Simulation summary

Q: What does r²SCAN give for Mg4Au3Zn intermetallic in P4/mmm?
A: The cell volume per atom is 17 A^3/atom.

Q: What does r²SCAN+rVV10 give for In2SbP in Cm?
A: The cell volume per atom is 30 A^3/atom.

Q: What does r²SCAN give for Ta2Nb2Mo3 intermetallic in R-3m?
A: The cell volume per atom is 17 A^3/atom.

Task: estimate the r²SCAN+U result for rubidium tungsten fluoride (Rb3WF8) in Cmc21.
Answer: cell volume per atom 17 A^3/atom

Q: What does r²SCAN give for V11Co intermetallic in Immm?
A: The cell volume per atom is 13 A^3/atom.

Q: What does r²SCAN give for Sr3Ta2O2N4 in I4/mmm?
A: The cell volume per atom is 15 A^3/atom.

Q: What does r²SCAN give for TaVCrRu intermetallic in P4mm?
A: The cell volume per atom is 14 A^3/atom.

Task: estimate the r²SCAN result for iron germanide (Fe4Ge) in P-1.
Answer: cell volume per atom 12 A^3/atom

Q: What does r²SCAN give for Sr3CaCl4F4 in P4mm?
A: The cell volume per atom is 19 A^3/atom.

Q: What does r²SCAN+rVV10 give for α-CsPbI3 in Pm-3m?
A: The cell volume per atom is 49 A^3/atom.
As measured, CsPbI3 (Pnma) has a volume of 44.51 Å³/atom (295 K, diffraction).

Task: estimate the r²SCAN result for francium potassium chromium hydride (Fr2KCrH6) in Fm-3m.
Answer: cell volume per atom 19 A^3/atom

Q: What does r²SCAN+rVV10 give for C13H11CuN3O2S in P-1?
A: The cell volume per atom is 10 A^3/atom.